DFT results

With B3PW91, we obtain for CuAu-ordered Ga2PAs (P-4m2) a calculated smallest direct gap of 1.885 eV. Measurements on GaP0.5As0.5 (alloy, F-43m) find a smallest direct gap of 2.04 eV (polycrystal, 1e+17 carriers per cm³, 300 K, electroreflectance). With r2SCAN, we obtain for Sc5Al3N8 (R-3m) (-4.5% uniaxial strain along [1-100], other dimensions held) a calculated smallest direct gap of 1.652 eV. With PBE, we obtain for La4Ti3O12 (R-3) a calculated smallest direct gap of 2.978 eV. When it is measured, the band gap is 3.9 eV (powder, diffuse reflectance). Calculations on Li2HfWO6 (R3) (+3.6% uniaxial strain along [0001], other dimensions held) with HSE06@PBE yield a calculated smallest direct gap of 4.804 eV. With LDA, we obtain for InAl3Sb4 (Pm) (at 0.5 GPa) a calculated smallest direct gap of 0.708 eV. With HSE06, we obtain for Sn5GeSi10 (P2) (+2% biaxial strain in the (100) plane, other dimensions held) a calculated smallest direct gap of 0.441 eV. With r2SCAN, we obtain for Ba2SnTiO6 (Amm2) (+1.5% uniaxial strain along [001]) a calculated smallest direct gap of 3.262 eV. With HSE06@PBE, we obtain for PbZn5SeTe5 (P3m1) a calculated smallest direct gap of 0.969 eV. With HSE06, we obtain for Ba2PbHf3O9 (P4/mmm) a calculated smallest direct gap of 4.622 eV. With TPSS, we obtain for Y2NBr3 (Ibam) (at 3 GPa) a calculated smallest direct gap of 3.211 eV. With LDA, we obtain for MgZn2O3 (Cm) (+1.6% biaxial strain in the (001) plane, other dimensions held) a calculated smallest direct gap of 1.421 eV. In experiments on MgZn2O3 (alloy, P63mc), the band gap is 3.99 eV (film, optical transmission). With HSEsol, we obtain for InScO3 (R-3) (on the lattice of InGaO3) a calculated smallest direct gap of 5.610 eV.